First-principles data

We ran r²SCAN+rVV10 on Sc2Te3 in Fddd and found that its average volume per atom is 29.7 Å³/atom. In experiments on Sc2Te3 (Fddd), the volume is 29.41 Å³/atom (298 K, diffraction). We ran r²SCAN+rVV10 on iodine(III) chloride in P2_1/c, No. 14 and found that its average volume per atom is 30.1 Å³/atom. Experimentally, ICl3 (P-1) has a volume of 29.24 Å³/atom (123 K, diffraction).